HfTiN2 (P4/mmm, tetragonal), (110) facet, 8.7 Å thick / MACE-MPA-0 (machine-learned potential) / E_surf 1.3 J/m^2
Sn2S3Te (P3m1, trigonal), Sb-for-Te substitution (SbTe), 1 out of 4 / vdW-DF / density of states N(E) averaged over approximately EF ± 0.4 eV 0.251 states/eV per atom
GaAlO3 (R32, rhombohedral), neutral O-site vacancy (VO) (site 2 of 2), 40-atom supercell / DFT (PBEsol) / mean outward relaxation of the nearest neighbours around the defect -0.026 Å / largest host-atom relaxation distance 0.118 Å
lithium hexafluoroarsenate(V) (LiAsF6) (R-3, rhombohedral), Sn-for-As substitution (SnAs), 1 out of 4 / DFT (PBEsol) / calculated largest eigenvalue gap in the neighborhood of the Fermi level 5.245 eV / calculated gap between the highest occupied and lowest unoccupied levels 0.000 eV
Hf3SeS5 (P31m) / DFT (PBE) / harmonic mean of the directional hole effective masses 0.585 m_e
delta-titanium(II) hydride, neutral interstitial C (C_i), 48-atom cell, Ti-rich growth conditions / DFT (PBEsol) / formation energy 1.9 eV
KSnAs (P6_3mc, hexagonal) / HSE06@PBE / calculated largest eigenvalue gap in the neighborhood of the Fermi level 0.687 eV / calculated gap between the highest occupied and lowest unoccupied levels 0.687 eV; vs measured: band gap = 0.65 eV (powder, diffuse reflectance)
A15 Ta3Au (Pm-3n) / PET-MAD-S 1.6 (machine-learned potential) / ΔHf 0.0 eV per atom
Si6Ge5Sn (P3m1, trigonal), neutral Si-site vacancy (VSi) (site 2 of 6), 36-atom host supercell, chemical potentials taken from the elemental phases / DFT (PBEsol) (remark: doubtful: it includes the strain energy of another functional's geometry) / formation energy -0.6 eV
NbW3S4Te4 (R3m, rhombohedral) / r2SCAN+D3(BJ)-ATM (remark: doubtful: it includes the strain energy of another functional's geometry) / ΔHf -0.6 eV per atom
hexagonal cadmium monosulfide, (11-20) facet, 12.6 Å thick / DFT (PBE) / E_surf 0.3 J/m^2
ZrCoNiSi2 (I-4m2, tetragonal), Sc-for-Zr substitution (ScZr), 1 out of 5 / DFT (PBEsol) / unit-cell parameter a 3.715 Å / unit cell dimension c 9.653 Å / avg. dopant–NN distance (16 neighbors) 2.959 Å / volumetric strain based on volume per atom 0.116 %
ScAl2GaO6 (R3, rhombohedral) / DFT (PBE) (remark: doubtful) / harmonic mean of the directional hole effective masses 1.064 m_e
AuInTe2 (R3m, rhombohedral), (11-20) facet, 9.1 Å thick / PBE+D3 (remark: doubtful: it includes the strain energy of another functional's geometry) / E_surf 0.3 J/m^2
TiPtSi (Pnma, orthorhombic), (010) facet, 9.4 Å thick / r2SCAN+SOC (remark: doubtful: it includes the strain energy of another functional's geometry) / E_surf 2.4 J/m^2
Si2P2O (Cmc21), neutral Cu interstitial, 30-atom cell, from the pure elements / DFT (PBE) / formation energy 1.2 eV